Computed values

* Al4NP2As [P-4m2, no. 115]: evGW@r2SCAN calculated Eg 2.06 eV
* In2HgTe3Se [Cm, no. 8]: HSE06 mean nearest-neighbour (NN) distance of selenium for a coordination number of 3 2.662 Å, mean nearest-neighbour (NN) distance of tellurium for a coordination number of 3 2.818 Å
* ordered In0.6Al0.4As [R3m, no. 160], at the lattice parameters of In3Al2P5: DD-r2SCANH calculated Eg 1.62 eV
* 2H-GaCuO2 [P63/mmc, no. 194]: GGA-PBEsol bulk elastic modulus 168 GPa; vs experimental value: GaCuO2 (delafossite, R-3m): bulk modulus 202 GPa (powder)